Calculated properties

(116) ZrGa₃ surface [I4/mmm, no. 139] | DFT-r2SCAN | surface energy σ 0.9 J m-2
CdSc₄Hf(AsO₄)₆ [Imm2, no. 44] | DFT-r2SCAN | energy relative to the most stable decomposition products 13 meV atom⁻¹
SiPSe [C2, no. 5] | r2SCAN+rVV10 | total magnetic moment per atom 0.0 μB/atom
(101̄1) ZnBeSiO₄ surface [R3, no. 146] | DFT-r2SCAN | surface energy σ 1.3 J m-2
BiP7 [P213] | DFT-HSE06 | calculated band gap 2.1 eV
Ni₃Se₈ [R3̄, no. 148] | DFT-r2SCAN | rigidity modulus 41 GPa | Young modulus 100 GPa
MgHgSe2 [R-3m] | DFT-r2SCAN | ρ_calc 5.64 g/cm³ | energy relative to the most stable decomposition products 83 meV atom⁻¹ | atomisation energy per atom 2.59 eV per atom
Al2W3N6 [P63/mcm] | G0W0 with spin-orbit coupling | calculated band gap 0.9 eV
(101̄1) Mn₂Fe₇Si₃ surface [P3̄m1, no. 164] | DFT-r2SCAN | surface energy σ 2.2 J m-2
CaAu3Cd2 [P63/mmc] | DFT-r2SCAN | volume 21 Å³ per atom
(101̄1) CsBiTe₂ surface [R3̄m, no. 166] | r2SCAN+rVV10 | surface energy σ 0.3 J m-2
La₂Y₂NiBi₃S [R3m, no. 160] | r2SCAN+rVV10 | rigidity modulus 40 GPa | Young modulus 101 GPa
(0001) Pt₇RhO₁₅F surface [P3₁, no. 144] | DFT-r2SCAN | surface energy σ 1.4 J m-2
(110) AlBN₂ surface [Pna2₁, no. 33] | DFT-r2SCAN | valence band maximum below the vacuum level 6.6 eV
AlVO3 [R-3], double counting: following, kelvin: 1000, wavelength: 633 | r2SCAN+DMFT at 1000 K with no U on the anions | energy gap of the paramagnetic phase in the DMFT optical-response calculation 0.0 eV | 633 nm optical reflectivity within DMFT 9 % | DMFT absorption coefficient at 633 nm 5.1 per μm | ∫σ_DMFT(ω)dω/∫σ_band(ω)dω for ħω below 0.5 eV 32 % | α_sol (flat metal surface, DMFT) 86 % | visible light transmittance of a 10 nm metal film (DMFT) 91 %
IrO2H [R-3m] | DFT-HSE06 | volume 9 Å³ per atom
Li₂CuAl₄Si₂ [I4/mmm, no. 139] | DFT-r2SCAN | bulk modulus B 61 GPa
NiGa₂ [Immm, no. 71], neutral V_Ni, Ni-rich | DFT-r2SCAN | E_form 1.1 eV
LaTh [P4/mmm, no. 123] | DFT-r2SCAN | ρ_calc 9.15 g/cm³ | energy relative to the most stable decomposition products 68 meV atom⁻¹ | atomisation energy per atom 4.87 eV per atom | Fermi-level density of states 1.66 per eV per atom
(101) Nb₂OsB₂ surface [P4/mnc, no. 128] | DFT-r2SCAN | E_vac − EF 4.5 eV
(001) WSeS surface [C2/m, no. 12] | HSE06, as a correction to r2SCAN+rVV10 | HSE06 ionisation potential (IP) for the lowest-energy facet 5.39 eV | electron affinity (EA) from the HSE06 hybrid functional 3.88 eV
Zr₂Be₁₅Al₂ [R3̄m, no. 166] | DFT-r2SCAN | rigidity modulus 130 GPa | Young modulus 290 GPa
Cd₃Al₇B₁₂ [P6̄m2, no. 187] | DFT-r2SCAN | bulk modulus B 109 GPa
Al4SiC4 [P63mc] | DFT-HSE06 | calculated direct band gap 2.23 eV [experimental value: smallest direct gap = 3.2 eV (hexagonal wurtzite-type Al4SiC4, phase modulated spectroscopic ellipsometry)]
Ni₉Ir₂Zn [P3̄m1, no. 164] | DFT-r2SCAN | total magnetic moment per atom 0.7 μB/atom
Li2MgZrO4 [Imm2] | DFT-r2SCAN | E_f -3.0 eV per atom
kesterite Ag₂CdSnS₄ | evGW0 from r2SCAN | lowest direct quasiparticle bandgap at the evGW₀ level 1.64 eV
Ga₃BO₆ [Pnma, no. 62] | r2SCANh | E_f -2.2 eV per atom
(010) Bi₂O₂S surface [Pnnm, no. 58] | r2SCAN+rVV10 | surface energy σ 0.7 J m-2
Zn₂Ni₃O₈ [C2/m, no. 12] | DFT-HSE06 | calculated band gap 2.4 eV
CuAl₃ [P4/mmm, no. 123] | DFT-r2SCAN | E_f -0.1 eV per atom
CsNi₂B₂ [P2₁/c, no. 14] | DFT-r2SCAN | ρ_calc 4.90 g/cm³ | energy relative to the most stable decomposition products 0 meV atom⁻¹ | atomisation energy per atom 4.67 eV per atom | Fermi-level density of states 0.19 per eV per atom